Crystal, Symmetry, Case, Method, Remark, Result, experiment
AlGa₇O₁₂, "R3̄, rhombohedral", -, r2SCAN+rVV10, -, cell volume per atom 9.4 Å^3/atom, -
Ba2AuBi, Fm-3m, (111) surface, the study of adsorption in HSE06 (starting from r2SCAN+rVV10's structures), -, DFT-HSE06 adsorption energy of atomic oxygen 0.56 eV; DFT-HSE06 adsorption energy of atomic sulfur -1.66 eV; E_ads(O) − E_ads(S) (HSE06) 2.22 eV, -
NaGe2SiP3, Pmc21, -, "the study of doping limits (r2SCAN, against HSE06's band edges)", -, p-type doping limit above the VBM 0.65 eV; E_C − E_F at the n-type doping limit 0.16 eV; doping limit (lesser of n-type and p-type) 0.16 eV, -
VCsTeO₆, "Ima2, orthorhombic", -, HSE06, -, computed smallest direct gap 3.48 eV, -
W9FeAl, Cmmm, -, r²SCAN, -, enthalpy of formation 0.00 eV/atom, -
TaV2Sn2C2, R-3m, -, PBEsol, -, net spin moment 0.00 μ_B/atom, -
SnGa₈Mg₇Se₁₂S₈, "Pc, monoclinic", -, HSE06+D3, -, computed band-gap energy 0.74 eV, -
Hf3Ir2CuInSb2, Imm2, "neutral Cu vacancy, Cu-rich", r²SCAN, -, E_f 1.89 eV, -
CrB-type AlHf (001) surface, -, -, r²SCAN, -, WF 3.94 eV, -
Y₂BaS₄, "Pnma, orthorhombic", -, "the study of doping limits (r2SCAN+rVV10, against HSE06's band edges)", -, p-type doping limit above the VBM -0.24 eV; E_C − E_F at the n-type doping limit -1.04 eV, -
Zr3Ga, Pm-3n, -, r²SCAN, -, modulus of rigidity (G) 54 GPa; E 139 GPa, -
Co8Ge, C2/m, -, r²SCAN, -, cell volume per atom 11.2 Å^3/atom, -
alpha-manganese monoarsenide, -, -, r²SCAN, -, cell volume per atom 17.4 Å^3/atom, MnAs (Pnma): volume = 16.73 Å³/atom (diffraction)
TiAlYCaO₆, "P2₁, monoclinic", -, r²SCAN, -, enthalpy of formation -3.54 eV/atom, -
Al₃PtTa₂, "P6₃/mmc, hexagonal", -, r²SCAN, -, modulus of rigidity (G) 120 GPa; E 299 GPa, -
Pt₃Li, "Pm3̄m, cubic", -, r²SCAN, -, net spin moment 0.00 μ_B/atom, -
Sn₂NaI₄Br, "Cmcm, orthorhombic", -, HSE06, -, computed band-gap energy 1.76 eV, -
La3Bi5O8I4Br4, Cmm2, -, HSE06, -, computed band-gap energy 3.12 eV, -
Al₃AsS₃, "Cmc2₁, orthorhombic", -, HSE06, -, computed band-gap energy 3.29 eV, -
HfPtS₄, "P3̄m1, trigonal", -, r2SCAN+rVV10, -, cell volume per atom 20.6 Å^3/atom, -
Lu4SbAs3, R-3m, interstitial H, r2SCAN+rVV10, -, H-induced change in net cell magnetic moment (one atom added) 0.00 Bohr magnetons, -
Lu2NiGe6, C2/m, interstitial H, r²SCAN, in a cell of 18 atoms, binding energy of a single interstitial H atom -0.53 eV; ΔV on adding one H atom 1.3 Å^3, -
Zn₃Na₄S₅, "Pnma, orthorhombic", -, r²SCAN, -, B_0 46 GPa, -
WVTi₂, "Fm3̄m, cubic", -, r2SCAN+rVV10, -, density ρ 8.70 g/cm^3; energy relative to the most stable decomposition products 79 meV atom⁻¹; crystal binding energy relative to isolated atoms 5.75 eV/atom; total density of states (TDOS) at E_F 1.15 per eV per atom, -
Os4SeS7, R3, -, r²SCAN, -, net spin moment 0.00 μ_B/atom, -
Nb₈Al₇FeO₃₂, "Pm, monoclinic", -, r²SCAN, -, net spin moment 0.00 μ_B/atom, -
Tl₂Cd₄Hf₆N₃, "C2/m, monoclinic", -, r²SCAN, -, cell volume per atom 17.9 Å^3/atom, -
Pd₂CsAs₂, "Cmcm, orthorhombic", -, r²SCAN, -, B_0 36 GPa, -
PbBaSe₂, "P2₁/c, monoclinic", Ba-site K (KBa), "r2SCAN, against HSE06's band edges", -, "acceptor transition level relative to the valence band maximum 0.22 eV; deepest defect energy level (above the VBM or below the CBM, whichever is closer) 0.22 eV; defect luminescence band maximum 1.42 eV; classical capture barrier 1.37 eV", -
CuPt₅, "I4/mmm, tetragonal", -, r²SCAN, -, computed band-gap energy 0.00 eV, -
IrSnI₅, "P1̄, triclinic", spin-paired calculation, r²SCAN, -, cell volume per atom 42.5 Å^3/atom, -
AlTa₂C MAX phase (101̄0) surface, "P6₃/mmc, hexagonal", -, r²SCAN, -, surface energy per unit area 2.25 J/m^2, -